DFT results

BaSiN2 (Cmce, orthorhombic) was studied in DFT-HSE06, where its unit-cell edge length a equals 5.600 angstrom, its unit-cell edge length b equals 11.43 angstrom, its lattice constant c equals 7.570 angstrom, its mass density equals 5.302 g/cm^3 and its average nearest-neighbour interatomic distance equals 1.999 angstrom. In the lab, BaSiN2 (Cmce) shows a = 5.605, b = 11.361, c = 7.585 Å (150 K, diffraction, on the paper's own axes).
Within PET-OMat-S (machine-learned potential), A15 trichromium silicide ((001) plane strained biaxially by -2.4%) (remark: without LO-TO splitting) is found to have a highest-frequency Γ mode without LO–TO splitting of 457 cm-1.
YTaAs (I4/mmm, tetragonal) ((001) plane strained biaxially by +0.75%) was studied in DFT-PBEsol, where its lowest zone-center optical phonon frequency (negative if imaginary) equals 119.3 cm-1.
Within DFT-r2SCAN, Y3Ru2In (P4/mmm, tetragonal) ((110) plane strained biaxially by -1%) (remark: without LO-TO splitting) is found to have a highest-frequency Γ mode without LO–TO splitting of 219 cm-1.
Within PET-OMat-S+D3(BJ) (machine-learned potential), AuHg2AlS4 (I-42m, tetragonal) (remark: without LO-TO splitting) is found to have a highest-frequency Γ mode without LO–TO splitting of 419 cm-1.
In2Al3P5 (R3m, rhombohedral) was studied in r²SCANh+SOC, where its theoretical energy band gap equals 2.06 eV.
Within DFT-PBEsol, Nb2WAl (P4/mmm, tetragonal) is found to have a volume per atom of 16.6 Å3/atom.
Within DFT-r2SCAN, HfIr2Si2 (I4/mmm, tetragonal) is found to have a lowest zone-center optical phonon frequency (negative if imaginary) of 76.32 cm-1.
Within DFT-HSE06, NaC2S2 (C2/m, monoclinic) is found to have a theoretical energy band gap of 1.82 eV.
Within DFT-r2SCAN, GaAl4PN4 (P1) is found to have an enthalpy of formation of -1.12 eV atom⁻¹.
Within DFT-HSE06, Al3GaO4 (C2, monoclinic) is found to have a theoretical energy band gap of 3.19 eV.
antimony oxychloride (SbOCl) (P4/nmm, tetragonal) was studied in BLYP+D3, where its theoretical smallest valence-to-conduction band gap at the same k-point equals 2.272 eV.
ScTaC2 (R-3m, rhombohedral) was studied in DFT-PBEsol, where its lowest zone-center optical phonon frequency (negative if imaginary) equals 192.0 cm-1, its basal-plane resistivity due to electron-phonon scattering at 300 K equals 15.75 μΩ-cm, its e-ph resistivity at 300 K (I ∥ c) equals 16.66 μΩ-cm, its electron-phonon interaction constant lambda equals 0.219 and its electron mean free path at 300 K equals 16.91 nm.
Ca4Au4As3P (Fmm2) was studied in DFT-PBEsol, where its bulk elastic modulus equals 70 GPa.
SnSi5C6 (P31m, trigonal) was studied in DFT-HSE06, where its theoretical energy band gap equals 3.32 eV.
Sb4AlNAs4 (I-4, tetragonal) (uniaxially strained by -1% along [110]) was studied in rSCAN, where its theoretical energy band gap equals 0.00 eV.